DFT results

Within HSE06 hybrid DFT, PbSnS<sub>2</sub> in C2/m (remark: doubtful: the step to a band edge, which was taken from another method's bands, may not hold here) is found to have a calculated direct band gap of 0.166 eV.
SrTiO<sub>3</sub> in P4mm (+0.8% (001) biaxial strain) was studied in HSE06 hybrid DFT, where its calculated direct band gap equals 3.706 eV. When unstrained SrTiO3 (Pm-3m) is measured, the smallest direct gap is 3.85 eV (spectroscopic ellipsometry at room temperature).
Within r²SCAN0, LaSO in Cmce is found to have a calculated direct band gap of 4.108 eV.
Within HSE06@PBE, LaNbO<sub>4</sub> in Cmmm (same cell size and shape as YNbO<sub>4</sub>) is found to have a calculated direct band gap of 4.506 eV. Experimentally, unstrained LaNbO4 (monoclinic fergusonite, C2/c) has a band gap of 4.35 eV (powder, UV-vis diffuse reflectance).
AlB<sub>3</sub>N<sub>4</sub> in Imm2 (1 GPa) was studied in PBE0@PBE, where its calculated direct band gap equals 4.819 eV.
Within HSE06 hybrid DFT, In<sub>3</sub>P<sub>2</sub>As in P3m1 is found to have a calculated direct band gap of 0.528 eV.
Zn<sub>7</sub>S<sub>4</sub>Se<sub>3</sub> in R3m (+2.4% (0001) biaxial strain) was studied in optB88-vdW, where its calculated direct band gap equals 1.230 eV.
In<sub>2</sub>Ga<sub>2</sub>PAs<sub>3</sub> in Pm was studied in HSE06@PBE, where its calculated direct band gap equals 0.806 eV.
K<sub>2</sub>TaNbO<sub>6</sub> in P4/mmm was studied in HSE06@PBE, where its calculated direct band gap equals 3.821 eV.
Within DFT (PBE), CdMg<sub>4</sub>S<sub>4</sub>Te in R3m is found to have a calculated direct band gap of 0.643 eV.
Pd<sub>3</sub>Nb<sub>2</sub>Se<sub>8</sub> in Pbam was studied in PBE0@PBE, where its calculated direct band gap equals 1.855 eV.
In2Ga6Te3Se5 in P3m1 (at 1 GPa) was studied in HSE06@PBE, where its calculated direct band gap equals 1.035 eV.
Within DFT (PBE), TiSi<sub>4</sub>C<sub>5</sub> in R3m (+1.2% (11-20) biaxial strain) is found to have a calculated direct band gap of 1.411 eV.
Within GLLB-SC, wurtzite GaN (uniaxial strain ε = +1% along [11-20]) is found to have a calculated direct band gap of 2.829 eV. In the lab, unstrained GaN (hexagonal, P63mc) shows a band gap of 3.4 eV.
Mg2Zn2SeTe3 in Pm was studied in DFT (PBEsol), where its calculated direct band gap equals 0.749 eV.
HfSiO<sub>4</sub> in Cmmm was studied in DFT-LDA, where its calculated direct band gap equals 1.761 eV.
Within DFT (PBE), BaCaMg<sub>4</sub>P<sub>4</sub> in P2/m (+3% (100) biaxial strain) is found to have a calculated direct band gap of 1.206 eV.
Within DFT-LDA, hexagonal BN is found to have a calculated direct band gap of 3.390 eV. Experimentally, BN (hexagonal (h-BN), P63/mmc) has a smallest direct gap of 6.45 eV (film, doped, 300 K, photocurrent excitation spectroscopy).
cubic perovskite AgMgF<sub>3</sub> was studied in r2SCAN meta-GGA, where its calculated direct band gap equals 3.224 eV.
MgSO<sub>4</sub> in Cmcm (shear strain of +1.8% between the [010] and [100] directions) was studied in HSE06@PBE, where its calculated direct band gap equals 7.524 eV.
Within DFT-LDA, Al2SeS in P-6m2 is found to have a calculated direct band gap of 2.222 eV.
ZnSnO<sub>3</sub> in R32 (+2.4% (0001) biaxial strain) was studied in GW (G₀W₀@PBE), where its calculated direct band gap equals 2.271 eV. Measurements on unstrained ZnSnO3 (R-3) find a band gap of 3.7 eV (powder, optical absorption).
Within PBE0@PBE, HfZr<sub>3</sub>O<sub>8</sub> in P-4m2 (+2.25% (100) biaxial strain) is found to have a calculated direct band gap of 6.819 eV.
Within HSE06@PBE, InGaO<sub>3</sub> in R32 (+3% biaxial strain parallel to (10-10), zero out-of-plane strain) is found to have a calculated direct band gap of 2.795 eV. Experimentally, unstrained InGaO3 (β-Ga2O3 type, C2/m) has a band gap of 3.3 eV (approximate).